DFT results

We ran DFT-HSE06 on SiGe (space group P21/m) and found that its calculated maximum gap around the Fermi energy is 0.974 eV and its calculated E_gap (HOMO-LUMO) is 0.974 eV. As measured, Si0.5Ge0.5 (alloy, amorphous) has an optical gap of 1.45 eV (film, hydrogenated a-Si,Ge:H, about 50 at.% Ge, glow discharge, Tauc plot).
When the Bi_{Te} defect (6-fold site) in monoclinic AgTeO₃ (space group P2₁/m) (1 of 8 replaced) is calculated with DFT-PBEsol, the calculated maximum gap around the Fermi energy is 0.560 eV and the calculated E_gap (HOMO-LUMO) is 0.000 eV.
We ran mTASK on In3Ga2AlAs6 (space group Pmm2) and found that its calculated maximum gap around the Fermi energy is 1.209 eV and its calculated E_gap (HOMO-LUMO) is 1.209 eV.
We ran HLE16 on the Ru_{Hf} defect in scheelite-type HfGeO₄ (with 25% ruthenium) (remark: doubtful) and found that its calculated maximum gap around the Fermi energy is 1.023 eV.
When Cs4NiAs2 (space group R-3m) is calculated with HSEsol, the calculated maximum gap around the Fermi energy is 1.450 eV, the calculated E_gap (HOMO-LUMO) is 1.450 eV and the largest atomic spin magnetic moment is 1.196 Bohr magnetons.
When a neutral S-on-Ni antisite (site 2 of 2) in Cs2Ni3S4 (space group Fmmm) (36-atom cell) is calculated with RS-DDH, the calculated maximum gap around the Fermi energy is 2.528 eV and the calculated E_gap (HOMO-LUMO) is 2.528 eV.
We ran DFT-HSE06 on epsilon-MoO₃ and found that its calculated maximum gap around the Fermi energy is 3.285 eV and its calculated E_gap (HOMO-LUMO) is 3.285 eV. In experiments on MoO3 (Pnma), the optical gap is 3.0 eV (optical absorption).
When the V_{In} (q = 0) defect (5-fold site) in rhombohedral Cd₂In₂O₅ (space group R3m) (simulation box of 36 atoms) is calculated with r2SCAN+D4, the calculated maximum gap around the Fermi energy is 0.587 eV and the calculated E_gap (HOMO-LUMO) is 0.000 eV.
When hexagonal Hg₃AsS₄Br (space group P6₃mc) is calculated with DD-RSH-CAM, the calculated maximum gap around the Fermi energy is 2.661 eV and the calculated E_gap (HOMO-LUMO) is 2.661 eV. In experiments on it, the optical gap is 2.43 eV (taken as an indirect gap, at room temperature, from a Tauc plot of absorption, on a single crystal).
When the V_{Se} (q = 0) defect (site 2 of 2) in monoclinic ZrSe₂Br₂ (space group C2/m) (simulation box of 30 atoms) is calculated with DD-RSH-CAM, the calculated maximum gap around the Fermi energy is 2.646 eV and the calculated E_gap (HOMO-LUMO) is 2.646 eV.
When the V_{Te} (q = 0) defect (next to 6 Pb) in trigonal SrPb₂Te₃ (space group P-3m1) (simulation box of 24 atoms) is calculated with DFT-HSE06, the calculated maximum gap around the Fermi energy is 1.164 eV and the calculated E_gap (HOMO-LUMO) is 1.164 eV.
We ran DFT-HSE06 on monoclinic MgZnSn₃O₈ (space group Cm) and found that its calculated maximum gap around the Fermi energy is 3.699 eV and its calculated E_gap (HOMO-LUMO) is 3.699 eV.
We ran DFT-r2SCAN on the V_{K} (q = 0) defect in orthorhombic KAuO₂ (space group Cmcm) (simulation box of 48 atoms) and found that its calculated maximum gap around the Fermi energy is 1.822 eV and its calculated E_gap (HOMO-LUMO) is 0.000 eV.
We ran r2SCAN+SOC on K substituting for Cs (18-fold site) in Cs2PdBi2 (space group C2/c) (1 in 12) and found that its calculated maximum gap around the Fermi energy is 0.671 eV and its calculated E_gap (HOMO-LUMO) is 0.671 eV.
We ran DFT-PBEsol on half-Heusler GdNiBi and found that its calculated maximum gap around the Fermi energy is 0.215 eV and its calculated E_gap (HOMO-LUMO) is 0.215 eV.
When the Znᵢ (q = 0) defect in monoclinic CdZn₇SeTe₇ (space group Pm) (simulation box of 32 atoms) is calculated with RS-DDH, the calculated maximum gap around the Fermi energy is 0.905 eV and the calculated E_gap (HOMO-LUMO) is 0.905 eV.
We ran HSE06+D3(BJ) on a neutral S vacancy (site 2 of 3) in W2S3Te (space group P2/m) (24-atom cell) and found that its calculated maximum gap around the Fermi energy is 0.735 eV and its calculated E_gap (HOMO-LUMO) is 0.735 eV.
When the Be_{Zn} defect in wurtzite ZnSe (space group P6₃mc) (1 of 24 replaced) is calculated with DD-r2SCANH, the calculated maximum gap around the Fermi energy is 3.035 eV and the calculated E_gap (HOMO-LUMO) is 3.035 eV. Measurements on undoped ZnSe (wurtzite, P63mc) find a band gap of 2.8 eV (300 K, direct).
When O substituting for S (site 1 of 2) in MgCu2SiS3Se (space group Cm) (1 in 15) is calculated with GW (G₀W₀@r2SCAN), the calculated maximum gap around the Fermi energy is 2.291 eV and the calculated E_gap (HOMO-LUMO) is 2.291 eV.
We ran HISS on the Na_{Li} (q = 0) defect in tetragonal NaLiPo (space group P4/nmm) (simulation box of 24 atoms) and found that its calculated maximum gap around the Fermi energy is 2.179 eV and its calculated E_gap (HOMO-LUMO) is 2.179 eV.
We ran DFT-PBEsol on the Zn_{Ga} defect (site 1 of 2) in triclinic MnGa₂S₃Te (space group P1) (1 of 10 replaced) and found that its calculated maximum gap around the Fermi energy is 0.354 eV and its calculated E_gap (HOMO-LUMO) is 0.000 eV.
When a neutral Ba vacancy (next to 1 Ge and 3 Si) in Ba4SiGe (space group R-3m) (24-atom cell) is calculated with r2SCAN50 (remark: doubtful: the run may have ended in a false, metastable or unconverged electronic or spin state), the calculated maximum gap around the Fermi energy is 0.684 eV and the calculated E_gap (HOMO-LUMO) is 0.000 eV.
We ran GW (G₀W₀@r2SCAN) on triclinic ordered GaSe₀.₃₇₅S₀.₆₂₅ (space group P1) and found that its calculated maximum gap around the Fermi energy is 2.266 eV and its calculated E_gap (HOMO-LUMO) is 2.266 eV.
We ran GW (G₀W₀@PBE) on triclinic BaPtS₆ (space group P-1) and found that its calculated maximum gap around the Fermi energy is 2.437 eV and its calculated E_gap (HOMO-LUMO) is 2.437 eV.
When the V_{Na} (q = 0) defect in orthorhombic Na₂Pd₃O₄ (space group Immm) (simulation box of 36 atoms) is calculated with DFT-HSE06 (remark: doubtful), the calculated maximum gap around the Fermi energy is 1.885 eV, the total magnetic moment per cell is 0.000 Bohr magnetons and the largest atomic spin magnetic moment is 0.000 Bohr magnetons.
When the Hf_{La} defect in cubic SrLa₂O₄ (space group Fd-3m) (1 of 8 replaced) is calculated with HSE12, the calculated maximum gap around the Fermi energy is 4.115 eV, the calculated E_gap (HOMO-LUMO) is 0.513 eV, the total magnetic moment per cell is 1 Bohr magnetons and the largest atomic spin magnetic moment is 0.034 Bohr magnetons.
When the Cᵢ (q = 0) defect in monoclinic AcCN₂F (space group P2₁/m) (simulation box of 40 atoms) is calculated with HSEsol, the calculated maximum gap around the Fermi energy is 1.794 eV, the calculated E_gap (HOMO-LUMO) is 1.794 eV, the total magnetic moment per cell is 2 Bohr magnetons and the largest atomic spin magnetic moment is 0.418 Bohr magnetons.
We ran HISS on the V_{Cl} (q = 0) defect in a sheet of Cu₂MoCl₆ (simulation box of 36 atoms) and found that its calculated maximum gap around the Fermi energy is 0.912 eV, its calculated E_gap (HOMO-LUMO) is 0.865 eV, its total magnetic moment per cell is 9 Bohr magnetons and its largest atomic spin magnetic moment is 2.190 Bohr magnetons.
When the Ag_{Ta} defect in tetragonal NiTa₂O₆ (space group P4₂/mnm) (with 25% silver) is calculated with DFT-HSE06 (remark: doubtful), the calculated maximum gap around the Fermi energy is 0.547 eV, the calculated E_gap (HOMO-LUMO) is 0.547 eV, the total magnetic moment per cell is 2 Bohr magnetons and the largest atomic spin magnetic moment is 0.938 Bohr magnetons.
We ran evGW0@r2SCAN on rhombohedral GeSi₁₁ (space group R3) and found that its calculated maximum gap around the Fermi energy is 0.954 eV and its calculated E_gap (HOMO-LUMO) is 0.954 eV.
When a neutral Al-on-Na antisite in Na2H4AlO4Cl (space group P4/nmm) (48-atom cell) is calculated with DFT-HSE06 (remark: doubtful: the cell's symmetry or starting geometry may have kept it from a lower structure), the calculated maximum gap around the Fermi energy is 5.583 eV and the calculated E_gap (HOMO-LUMO) is 0.000 eV.
When the P_{Ge} defect (6-fold site) in monoclinic CaGe₂O₅ (1 of 8 replaced) is calculated with BEEF-vdW (remark: doubtful: the cells may differ in a second way, such as a distortion that only some of them made, so their differences needn't come from the stated change), the calculated maximum gap around the Fermi energy is 2.597 eV.